First-principles data

compound, symmetry, system, functional, remark, result, measured
SrCaPBr, P4/mmm, -, WC, -, E_form -1.60 eV/atom, -
TiHfCN, R3m, on the lattice of TiTaCN, DFT (PBEsol), -, D(E) averaged from about 0.2 eV below to about 0.2 eV above EF 0.280 states/eV per atom; average vF 7.051 10⁵ m/s, -
magnesium titanium trioxide (MgTiO3), C2/m, -, SevenNet-0 (machine-learned potential), -, cell volume per atom 11.9 Å³ per atom, MgTiO3 (R-3): volume 10.25 Å³/atom (diffraction)
Ag2Se, Cmce, -, DFT-LDA, -, cell volume per atom 18.9 Å³ per atom, "Ag2Se (P212121): volume 19.86 Å³/atom (290 K, diffraction)"
Pb2Sn2S2TeSe, Pmm2, -, LAK, doubtful: it includes the strain energy of another functional's geometry, E_form -0.48 eV/atom, -
PtNi3Ti2Si2, Pm, "ε_[001] = +1.2%, uniaxial", DFT (PBE), -, "D(E) averaged from about 0.2 eV below to about 0.2 eV above EF 0.464 states/eV per atom; strain-induced change in total energy 0.561 meV/atom; uniaxial stress (+ tensile, − compressive) 1.326 GPa", -
columbium (Nb), -, -, optB86b-vdW, -, cell volume per atom 17.7 Å³ per atom, volume 17.98 Å³/atom (diffraction)
WNb3, P4/mmm, -, PET-OMat-S (machine-learned potential), -, lowest ω_opt(Γ) (< 0 if imaginary) 134.3 cm⁻¹, -
Ta3AlC2 MAX phase, -, -, PET-OMat-S (machine-learned potential), -, E_form -0.60 eV/atom, -
ZrAg5Sn2, Pmm2, -, r2SCAN meta-GGA, -, cell length a 4.704 Å; b-axis length 5.926 Å; cell parameter along the c axis 5.638 Å; ρ 9.170 g/cm3; mean nearest-neighbour distance 2.927 Å; shortest Sn–neighbor distance in the first coordination shell 2.927 Å, -
BiRuAl2O6, R3, -, LAK, doubtful: it includes the strain energy of another functional's geometry, E_form -2.13 eV/atom, -
LuScSi2O7, C2, -, r2SCAN meta-GGA, -, cell volume per atom 12.0 Å³ per atom, -
WTiSi2, R-3m, -, PET-OMat-S (machine-learned potential), -, K0 136 GPa, -
W3MoS7Se, P3m1, "under biaxial strain of +2% in the (0001) plane, other dimensions fixed", HSE06@PBE, -, theoretical band gap Eg 0.73 eV, -
CaPbTi2O5Te, Amm2, -, SevenNet-l3i5 (machine-learned potential), -, lowest ω_opt(Γ) (< 0 if imaginary) 39.90 cm⁻¹, -
LaLi2In, Fm-3m, -, DFT (PBE), -, lowest ω_opt(Γ) (< 0 if imaginary) 100.5 cm⁻¹, -